First-principles data

orthorhombic Ba4AsBr2Cl3 (space group Imm2, #44) / AM05 / volume per atom 37.8 A^3/atom
orthorhombic V2Hf2CN3 (space group Pmm2, #25) / PBEsol / volume per atom 10.2 A^3/atom
cubic Ga3Ca4LiN6 (space group Im-3m, #229) / r²SCAN / volume per atom 16.0 A^3/atom
rhombohedral Ge3Si5 (space group R3m, #160) / MACE-MPA-0 (machine-learned potential) / volume per atom 21.4 A^3/atom
triclinic CdAgLiSiSe3Te (space group P1, #1) / optB88-vdW / volume per atom 26.9 A^3/atom
hexagonal ZrSiO4 (zirconium silicate) (space group P63mc, #186) / PBEsol / volume per atom 23.4 A^3/atom [measured: ZrSiO4 (I41/amd): volume = 10.97 Å³/atom (diffraction)]
cubic AlNi2Mn (space group Fm-3m, #225) / vdW-DF2 / volume per atom 12.8 A^3/atom
HfNi4Au (space group F-43m) / BLYP / volume per atom 13.8 A^3/atom
BNbO4 (space group F-43m), -1% biaxial strain in the (001) plane / SevenNet-0 (machine-learned potential) / volume per atom 18.6 A^3/atom [measured: unstrained BNbO4 (I41/amd): volume = 8.81 Å³/atom (diffraction)]
CdHg2ZnTe4 (space group I-4) / PBEsol / volume per atom 32.6 A^3/atom
cubic GaCuC4N4 (space group P-43m, #215) / SevenNet-0 (machine-learned potential) / volume per atom 20.6 A^3/atom
monoclinic Cu3MnAu8 (space group C2/m, #12) / SevenNet-0 (machine-learned potential) / volume per atom 16.3 A^3/atom